Computed values

monoclinic ordered Al<sub>0.25</sub>In<sub>0.75</sub>Br<sub>3</sub> (space group #5), (100)-plane biaxial strain: +0.8% | PET-MAD-S 1.6+D3(BJ) (machine-learned potential) | cell volume per atom: 30.5 Å^3/atom
hexagonal Zn<sub>3</sub>S<sub>2</sub>Se (space group #186), at 2 gigapascals | Stillinger-Weber (force field) | cell volume per atom: 20.4 Å^3/atom
trigonal HfSn<sub>2</sub>SSe<sub>5</sub> (space group #156) | r2SCAN+rVV10 | cell volume per atom: 25.5 Å^3/atom
Fr3RbCu4 (space group Pmmm), -1% biaxial strain in the (001) plane | DFT (r2SCAN) | cell volume per atom: 39.4 Å^3/atom
B<sub>2</sub>O<sub>3</sub>-I, uniaxial [0001] strain of +1.5% | MACE-MPA-0 (machine-learned potential) | cell volume per atom: 10.3 Å^3/atom [experiment: unstrained B2O3 (P3121): volume 9.05 Å³/atom (diffraction)]
rhombohedral WN<sub>2</sub> (space group #166) | DFT (LDA) | cell volume per atom: 9.5 Å^3/atom
cubic Kr (space group #225) | vdW-DF3-opt2 | cell volume per atom: 44.1 Å^3/atom
BaGa2HfO6 (space group R-3) | LC-ωPBE | cell volume per atom: 14.9 Å^3/atom
rhombohedral Sr<sub>3</sub>Bi<sub>2</sub>Se<sub>6</sub> (space group #166) | MACE-MPA-0+D3(BJ) (machine-learned potential) | cell volume per atom: 29.4 Å^3/atom
orthorhombic TiCoPtCu (space group #47), at 6 gigapascals | LDA+SOC | cell volume per atom: 12.0 Å^3/atom
trigonal Cu<sub>2</sub>TiN<sub>2</sub> (space group #164) | PET-MAD-S 1.6 (machine-learned potential) | cell volume per atom: 10.1 Å^3/atom
In4GaP5 (space group I-4) | DFT (r2SCAN) | cell volume per atom: 24.5 Å^3/atom
YAB (YAl<sub>3</sub>B<sub>4</sub>O<sub>12</sub>), at 8 gigapascals | hybrid DFT (HSE06) | cell volume per atom: 8.6 Å^3/atom [experiment: YAl3B4O12 (R32) at ambient pressure: volume 9.03 Å³/atom (diffraction)]
monoclinic Cu<sub>4</sub>ZnHgSn<sub>2</sub>Se<sub>6</sub>Te<sub>2</sub> (space group #8), uniaxial [010] strain of +3% | optPBE-vdW | cell volume per atom: 26.9 Å^3/atom
GdPd3B (space group Pm-3m) | DFT-PBEsol | cell volume per atom: 15.6 Å^3/atom [experiment: volume 14.25 Å³/atom (diffraction)]
orthorhombic Sr<sub>3</sub>Zn<sub>6</sub>Ga<sub>3</sub>PbGe<sub>2</sub> (space group #42) | PET-OMat-S (machine-learned potential) | cell volume per atom: 21.8 Å^3/atom